Computed values

tetragonal KCs₂BP₂ in I4/mmm, #139
functional: r2SCANh
volume: 39 Å³/atom

tetragonal magnesium boron nitride in P4/mmm, #123, pressurized to 10 GPa
functional: GGA-PBEsol
volume: 10 Å³/atom
experimental value: Mg3BN3 (P63/mmc) at ambient pressure: volume = 12.46 Å³/atom (diffraction)

tetragonal BaScSiF in P4/nmm, #129
functional: r²SCAN
volume: 25 Å³/atom

W3Ru in Pm-3m
functional: r²SCAN
volume: 15 Å³/atom

anatase-type SnO2 in I41/amd
functional: LDA
volume: 13 Å³/atom
experimental value: SnO2 (P42/mnm): volume = 11.92 Å³/atom (diffraction)

TaTi3Ge2 in I4mm
functional: GGA-PBEsol
volume: 16 Å³/atom

TiNiPd2 in P4/mmm
functional: r2SCAN+rVV10
volume: 14 Å³/atom

orthorhombic PdPt₅Ag₂ in Immm, #71
functional: r2SCAN+D3(BJ)-ATM
volume: 15 Å³/atom

orthorhombic HfZrTi₂Nb₂N₆ in Amm2, #38
functional: SevenNet-l3i5 (machine-learned potential)
volume: 11 Å³/atom

orthorhombic NbPt in Pmma, #51
functional: r²SCAN
volume: 16 Å³/atom

monoclinic CsKBi₂O₄ in C2, #5
functional: r²SCAN
volume: 22 Å³/atom

monoclinic Mg₂Sn₄Te₂SSe₃ in Cm, #8
functional: GGA-PBEsol
volume: 26 Å³/atom

orthorhombic Ag₂TiSTe₂ in Cmc2₁, #36
functional: LDA
remark: doubtful: a reported test of magnetic order or of stability may not show what is said of it
volume: 22 Å³/atom

rhombohedral In₃Al₄Sb₇ in R3m, #160
functional: r2SCAN+rVV10+SOC
volume: 31 Å³/atom

NaBeP in P63/mmc
functional: GGA-PBEsol
volume: 17 Å³/atom

ilmenite-type ZnSnO3 in R-3
functional: r2SCAN+rVV10
volume: 11 Å³/atom

orthorhombic Ir₂CuNiAl₄ in C222, #21
functional: LDA
volume: 13 Å³/atom

SrPdF6 in Fm-3m, +3% biaxial strain in the (001) plane
functional: mBEEF
volume: 21 Å³/atom

orthorhombic Al₅Sb₃Se₃ in Pmm2, #25
functional: r²SCAN
volume: 28 Å³/atom

orthorhombic BaSr₃Co₂Pd₂N₂ in Fmmm, #69, +1% (010) biaxial strain
functional: r²SCAN
volume: 21 Å³/atom

monoclinic Zr₂MoS₆ in C2/m, #12
functional: LDA
remark: doubtful
volume: 19 Å³/atom

monoclinic Al₃GaS₄Te₂ in Cm, #8
functional: HSE06
volume: 26 Å³/atom

monoclinic KAlS₂ in C2, #5
functional: vdW-DF3-opt2
volume: 29 Å³/atom

tetragonal LiZn₂ScSe₄ in I-42m, #121, pressurized to 0.5 GPa
functional: GGA-PBEsol
volume: 24 Å³/atom

tetragonal Cs₂AsBr₅ in I4mm, #107
functional: BLYP
volume: 47 Å³/atom

orthorhombic Cs₂NaLiZn₂Se₄ in C222, #21
functional: LC-ωPBE
volume: 27 Å³/atom

trigonal AgLi₂LaP₂ in P-3m1, #164
functional: r²SCAN
volume: 18 Å³/atom

hexagonal krypton in P6₃/mmc, #194, pressurized to 2 GPa
functional: rVV10
volume: 35 Å³/atom

monoclinic Cs₂KInBr₄ in P2/m, #10
functional: GGA-PBEsol
volume: 40 Å³/atom

rhombohedral NaAlHfPbO₆ in R3, #146
functional: r²SCAN
volume: 12 Å³/atom

γ-magnesium orthogermanate, -1.5% uniaxial deformation along [001]
functional: PET-OMAD-S (machine-learned potential)
volume: 10 Å³/atom
experimental value: unstrained Mg2GeO4 (Fd-3m): volume = 10.01 Å³/atom (diffraction)

LaLuO3 in Pnma
functional: PET-OMAD-S+D3(BJ) (machine-learned potential)
volume: 14 Å³/atom